Simulation summary

formula	symmetry	system	method	remark	result	measured
zirconium titanate (ZrTiO₄)	No. 12	-	PBEsol	doubtful	hole mass (harmonic mean over directions) 2.208 m_e	-
Co₂Ag₂In₃Al₃	No. 6	-	PBEsol	-	shortest distance from Al to its first shell of neighbours 2.333 Å; longest distance from Al to its first shell of neighbours 3.129 Å	-
SnGe₂SiO₈	No. 6	uniaxial strain ∥ [010]: -4.5%	PBEsol	-	theoretical smallest direct gap 2.069 eV	-
Al₃Ga₃P₂As₄	No. 8	-	PET-OMat-S (machine-learned potential)	-	elastic Debye temperature 378.2 K	-
BAlP₂	No. 156	-	PBE	-	mean electron mass 0.29 electron masses	-
Ge₂CO₆	No. 5	-	HSEsol	-	theoretical band gap 5.63 eV	-
BaSrZr₂O₆	No. 44	at 20 GPa	r²SCAN	-	lattice constant a 5.674 Å; density 6.429 g/cm³; mean distance to the nearest neighbour 2.126 Å; mean distance from the Zr site to its 6 nearest neighbours 2.043 Å	-
AgIn	P4/mmm	+1% biaxial strain in the (110) plane	r²SCAN	-	lattice constant a 3.086 Å; lattice constant c 4.337 Å; density 8.956 g/cm³; mean distance to the nearest neighbour 3.061 Å; shortest distance from In to its first shell of neighbours 3.061 Å; longest distance from In to its first shell of neighbours 3.092 Å	-
manganese phosphorus trisulfide (MnPS₃)	No. 12	uniaxial strain ∥ [010]: +2.25%	r2SCAN+rVV10	-	net moment 0.00 μB per atom	-
SrGa₂TiO₆	No. 155	-	r²SCAN	-	mean electron mass 1.15 electron masses	-
BiP₃Se₂Te₄	No. 44	-	PET-OMAD-S (machine-learned potential)	-	volume 24.3 Å³ per atom	-
delafossite copper indium oxide	No. 166	under biaxial strain of -0.8% in the (112̄0) plane	PBEsol	-	volume 13.6 Å³ per atom	unstrained CuInO2 (R-3m): volume = 13.60 Å³/atom (diffraction)